{"compound": "AlBN2", "space_group": "No. 160", "system": "(0001) in-plane biaxial strain of +0.8%", "method": "optB88-vdW", "computed smallest direct gap [eV]": 4.251}
{"compound": "fluorite-type tin dioxide", "method": "TPSS", "computed smallest direct gap [eV]": 1.570, "measured": "SnO2 (P42/mnm): band gap = 3.5 eV (approximate)"}
{"compound": "cubic Ag2O", "space_group": "Pn-3m", "system": "at 6 GPa", "method": "r²SCANh", "computed smallest direct gap [eV]": 1.079, "measured": "Ag2O (Pn-3m) at ambient pressure: band gap = 1.2 eV"}
{"compound": "CaCd2As2", "space_group": "P-3m1", "system": "on the lattice of CaCd2P2", "method": "TASK", "computed smallest direct gap [eV]": 1.664}
{"compound": "BN (boron nitride)", "space_group": "No. 42", "system": "(010) in-plane biaxial strain of +1.5%", "method": "GFN1-xTB (tight binding)", "computed smallest direct gap [eV]": 3.739, "measured": "BN (hexagonal (layered), P63/mmc): smallest direct gap = 6.42 eV (film, 300 K, photocurrent excitation spectroscopy)"}
{"compound": "ZnO (zinc oxide)", "space_group": "No. 216", "system": "(001) in-plane biaxial strain of +0.75%", "method": "GW (G0W0@PBE)", "computed smallest direct gap [eV]": 1.751, "measured": "unstrained ZnO (zinc blende, F-43m): band gap = 3.27 eV"}
{"compound": "CuAu-ordered Ga0.5Al0.5N", "system": "(001) in-plane biaxial strain of +1%", "method": "GW (G0W0@PBE)", "computed smallest direct gap [eV]": 4.246}
{"compound": "tetragonal calcium carbide", "system": "-1.5% [110] uniaxial strain", "method": "PBEsol", "computed smallest direct gap [eV]": 2.048}
{"compound": "rock salt sodium chloride", "system": "at a pressure of 6 GPa", "method": "HSE06@PBE", "computed smallest direct gap [eV]": 7.242, "measured": "NaCl (Fm-3m) at ambient pressure: optical gap = 7.9 eV (lowest absorption peak)"}
{"compound": "PbTiO3 (PTO)", "space_group": "No. 99", "system": "(001) in-plane biaxial strain of +1%", "method": "mBJ", "computed smallest direct gap [eV]": 2.669}
{"compound": "CsSrCl3 (cesium strontium chloride)", "space_group": "No. 221", "system": "in the CsCdCl3 lattice", "method": "HSE06@PBE", "computed smallest direct gap [eV]": 7.068}
{"compound": "NaMgAs", "space_group": "No. 129", "system": "(001) in-plane biaxial strain of -2%", "method": "PBEsol", "computed smallest direct gap [eV]": 1.057}
{"compound": "NaYSe2", "space_group": "No. 166", "system": "in the NaInSe2 lattice", "method": "HSE06", "computed smallest direct gap [eV]": 3.461}
{"compound": "PdCdF6", "space_group": "No. 148", "method": "HSE06@PBE", "computed smallest direct gap [eV]": 4.003}
{"compound": "cubic KTO", "method": "GW (G0W0@PBE)", "computed smallest direct gap [eV]": 4.113, "measured": "smallest direct gap = 4.15 eV (295 K, spectroscopic ellipsometry)"}
{"compound": "cubic gallium arsenide", "system": "-2.4% [110] uniaxial strain", "method": "GW (G0W0@PBE)", "computed smallest direct gap [eV]": 1.279, "measured": "unstrained GaAs (F-43m): band gap = 1.42 eV (300 K, bulk)"}